Calculated properties

Crystal & Symmetry & System & Method & Calculated bandgap energy [eV] & measured \\
\hline
GeS6Sn2 & No. 164 & at the lattice parameters of Sn2GeSe6 & hybrid DFT (HSE06) & 1.46 & - \\
C6H16ClN & P31c & at 1 GPa & HSE06+D3(BJ) & 7.42 & - \\
RbSe4TlY2 & No. 187 & - & HSE12s & 2.44 & - \\
ErAlB2O6 & R-3 & - & r²SCANh & 5.28 & - \\
CdSSnTe & No. 8 & external pressure of 3 GPa & BLYP & 0.00 & - \\
CuLa2Ni & No. 38 & - & hybrid DFT (HSE06) & 0.00 & - \\
C2HCl5 & No. 62 & external pressure of 1.5 GPa & r²SCAN+rVV10+SOC & 4.69 & - \\
CaCuO2 & No. 65 & (010) in-plane biaxial strain of -3% & hybrid DFT (HSE06) & 0.00 & unstrained CaCuO2 (P4/mmm): band gap = 1.5 eV \\
Ag3In3Ni4 & No. 10 & - & rVV10 & 0.00 & - \\
GaIr2Ti & No. 225 & at the lattice parameters of Ir2ZnGa & DFT (r2SCAN) & 0.00 & - \\
Mg3Pt3Zn2 & No. 71 & (001) in-plane biaxial strain of +1.5% & hybrid DFT (HSE06) & 0.00 & - \\
GeS2 & No. 152 & - & DD-PBE0 & 2.91 & GeS2 (phase not stated): band gap = 3.4 eV \\
CdO3Ti & No. 62 & uniaxial strain ∥ [001]: -1.6% & evGW0@r²SCAN & 3.85 & unstrained CdO3Ti (Pnma): band gap = 2.8 eV (powder, diffuse reflectance) \\
O8SSeTe2 & No. 8 & uniaxial strain ∥ [010]: +0.5% & TASK & 3.88 & - \\
Al2CoGaGeSc3Sn & No. 46 & - & hybrid DFT (HSE06) & 0.00 & - \\
BC5Cl2MnO5 & No. 43 & external pressure of 1 GPa & r²SCAN0 & 6.04 & - \\
Mn5SiSn2 & No. 65 & - & DFT (PBEsol) & 0.00 & - \\
Bi2Te3-type In2Te3 & No. 166 & - & rVV10 & 0.00 & In2Te3 (F-43m): band gap = 1.03 eV (polycrystal, spectroscopic ellipsometry) \\
Ge2SSe2Sn & No. 5 & - & OFR2 & 0.00 & - \\
Al2CuRh3 & No. 156 & - & DFT (r2SCAN) & 0.00 & - \\
Al3Cu3Ru & No. 160 & uniaxial strain ∥ [11-20]: +1% & HISS & 0.00 & - \\
PSb2Te4 & No. 166 & - & hybrid DFT (HSE06) & 0.00 & - \\
Cd2Mg2S3Se & No. 35 & - & hybrid DFT (HSE06) & 2.87 & - \\
CaFe3NbTa & No. 139 & at the lattice parameters of CaTaNbRu3 & DFT (r2SCAN) & 0.00 & - \\
InS & No. 139 & - & hybrid DFT (HSE06) & 0.71 & InS (orthorhombic, Pnnm): band gap = 2.07 eV (4.2 K) \\
In5N2P2Sb & R3m & - & DFT (r2SCAN) & 0.00 & - \\
Mn5Si3 & No. 193 & (0001) in-plane biaxial strain of -0.5% & DFT (r2SCAN) & 0.00 & unstrained Mn5Si3 (P63/mcm): band gap = 0 eV (metallic, no gap) \\
O5Sc2Sr2 & No. 123 & (100) in-plane biaxial strain of -0.75% & v2-sregTM & 1.96 & - \\
CsCrSO6 & P312 & on the lattice of CsMoSO6 & DFT (PBEsol) & 0.26 & - \\
Hf4Se5S3 & Pm & - & vdW-DF2 & 0.76 & - \\
H2KO3PSe & No. 8 & +2.4% [100]/[010] shear strain & DFT (r2SCAN) & 4.55 & - \\
CsGe2PdRb & No. 187 & - & DFT-LDA & 0.28 & - \\